r2SCAN+rVV10 run on La2FeAlO6 (space group I4/m) (remark: not the ground state) finished: hole eff. mass (directional harmonic avg.) = 1.530 mₑ, maximum site-projected spin moment = 4.031 μB
HSE12s run on Nb3PdS6(11-20) slab (space group #148), d_slab = 11.6 Å finished: calculated energy band gap = 0.0 eV
HISS run on PdS2Y4 (space group #63), neutral interstitial carbon atom, supercell of 28 atoms finished: electronic density of states near the Fermi level (within about 0.4 eV) = 0.442 states/eV per atom
r2SCAN+rVV10 run on tritin tetroxide (space group #14), hafnium-for-tin substitution (6-fold site), 1/12 substitution finished: lattice parameter a = 8.143 Å, b-axis length = 4.852 Å, c = 5.768 Å, doped-site bond distance d_avg, averaged over the 6 nearest neighbours = 2.084 Å, volumetric strain based on volume per atom = 0.519 %
r2SCAN meta-GGA run on Pd2Au4InSn7 (space group P1) (remark: doubtful: it includes the strain energy of another functional's geometry) finished: mixing energy relative to PdAu2Sn4 and PdAu2In4 in the C2/m structure = 3.177 meV atom⁻¹
r2SCAN+SOC run on NbPd6Pt2(001) slab (space group #12), d_slab = 11.8 Å finished: electronic density of states near the Fermi level (within about 0.2 eV) = 0.897 states/eV per atom
HSE06 hybrid DFT run on Cd3MgS2Se2(11-20) slab (space group #160), d_slab = 6.3 Å finished: calculated energy band gap = 2.7 eV
BEEF-vdW run on B1 gallium phosphide finished: V/N = 17 Å³/atom; vs experiment: GaP (F-43m): volume = 20.24 Å³/atom (diffraction)
WC run on BaPd2InAl (space group P4/nmm), (100) surface, 4.6 Å film (remark: doubtful) finished: electronic density of states near the Fermi level (within about 0.2 eV) = 0.489 states/eV per atom
r2SCAN+D3(BJ)-ATM run on S8SnTaV2 (space group #10) finished: electronic density of states near the Fermi level (within about 0.4 eV) = 0.358 states/eV per atom, spin polarisation near the Fermi level = 81.27 %, maximum site-projected spin moment = 1.595 μB
DFT (PBEsol) run on Sr2IrGa2 (space group C2/m), (010) surface, 4.3 Å film finished: work function Φ = 2.2 eV
r2SCAN meta-GGA run on InLa3O6 (space group #36), arsenic-for-oxygen substitution (site 4 of 4), 1/24 substitution finished: total spin moment per cell = 1 μB, maximum site-projected spin moment = 0.456 μB
r2SCAN meta-GGA run on Mo2Nb5Ti5 (space group #12), neutral titanium-site vacancy (next to 3 Mo, 8 Nb and 3 Ti), 36-atom host supercell, chemical potentials taken from the elemental phases finished: formation energy = 2.4 eV
MS-B86bl run on BaPtSrZn (space group #160), calcium-for-strontium substitution, 1/7 substitution (remark: doubtful: it includes the strain energy of another functional's geometry) finished: substitutional energy = 0.0 eV
r2SCAN meta-GGA run on Pt4SbSrZn (space group #2), neutral platinum-site vacancy (site 2 of 4), 42-atom host supercell, chemical potentials taken from the elemental phases finished: formation energy = 2.1 eV
r2SCAN meta-GGA run on BiSc3Te2(110) slab (space group #139), d_slab = 8.8 Å finished: electronic density of states near the Fermi level (within about 0.2 eV) = 0.516 states/eV per atom